First-principles data

W4ZnGeC2 in P-6m2
functional: PET-OMAD-S (machine-learned potential)
atomic volume: 13.2 Å3/atom

Nb2Ti2CN in Pm
functional: PBEsol
remark: doubtful: it relaxed to a cell whose proportions differ from the given one's by over 8%
atomic volume: 13.0 Å3/atom

Ni2SnO4 in Fd-3m
functional: PBEsol
remark: not the ground state
atomic volume: 10.9 Å3/atom

BaCu2GeS4 in P3_121, at 3 GPa
functional: PET-OMat-S (machine-learned potential)
atomic volume: 21.1 Å3/atom
observed: BaCu2GeS4 (P31) at ambient pressure: volume 21.65 Å³/atom (diffraction)

SnGeSe4 in P-42c
functional: r²SCAN
atomic volume: 29.5 Å3/atom

CaLa2InO in P4/mmm
functional: HSE06
atomic volume: 25.3 Å3/atom

HgZn2S2Te in Imm2
functional: PBEsol
atomic volume: 23.8 Å3/atom

Lu2SbO2 in I4/mmm
functional: r²SCAN
atomic volume: 18.4 Å3/atom

MoSTe in R3m, +2% (0001) biaxial strain
functional: rev-vdW-DF2
atomic volume: 21.7 Å3/atom

La2NiAg in R3m
functional: HSE06
atomic volume: 28.3 Å3/atom

NaBiHf2O6 in R3
functional: PBEsol
atomic volume: 13.3 Å3/atom

1T-HfSe2 in P-3m1, at 6 GPa
functional: r2SCAN+rVV10
atomic volume: 22.3 Å3/atom